Computed values

When Ba4ZnCdAs2Sb2 [Cm] is calculated with WC (remark: doubtful: the gap is so narrow that the bands may be crossed or inverted), the theoretical electronic band gap is 0.14 eV.

When the (100) surface plane of cadmium zinc oxide (CdZn$_{4}$O$_{5}$) [I$\bar{4}$] (film thickness 7.3 Å) is calculated with DFT (PBEsol), the ionization potential (IP) is 6.00 eV.

When a phosphorus-on-oxygen substitution (P$_{\mathrm{O}}$) in zircon-type LuVO$_{4}$ [I4$_{1}$/amd] (12.5% P substitution) is calculated with DFT (r2SCAN), the theoretical widest band gap in the vicinity of the Fermi level is 0.696 eV and the theoretical E$_{LUMO}$ − E$_{HOMO}$ is 0.696 eV. Measurements on undoped LuVO4 (I41/amd) find a band gap of 3.76 eV (optical absorption).

We ran DFT (r2SCAN) on the (100) surface plane of BaLaS$_{2}$F [P4/nmm] (film thickness 8.3 Å) and found that its theoretical electronic band gap is 1.86 eV.

When Sb$_{4}$As$_{2}$Se$_{2}$S [C2/m] is calculated with DFT (PBEsol), the density ρ is 5.910 g/cm^3, the mean nearest-neighbour (NN) spacing is 2.753 angstrom, the lattice parameter along the a axis is 13.57 angstrom, the unit-cell edge length b is 3.973 angstrom, the c is 9.967 angstrom and the conventional unit cell angle β is 120.2 °.

We ran DFT (LDA) on the (001) surface plane of Ca$_{2}$PN$_{3}$ [Cmce] (film thickness 16.8 Å) and found that its ionization potential (IP) is 4.45 eV.

We ran DFT (PBEsol) on thallium indium fluoride (TlInF$_{3}$) [C2/m] and found that its effective mass of electrons is 0.51 m₀.

We ran r2SCAN-L on a germanium-on-silicon substitution (Ge$_{\mathrm{Si}}$) (site 4 of 4) in PtSi$_{4}$P$_{4}$ [P1] (1 out of 16) (remark: doubtful: it includes the strain energy of another functional's geometry) and found that its substitutional energy is 0.35 eV.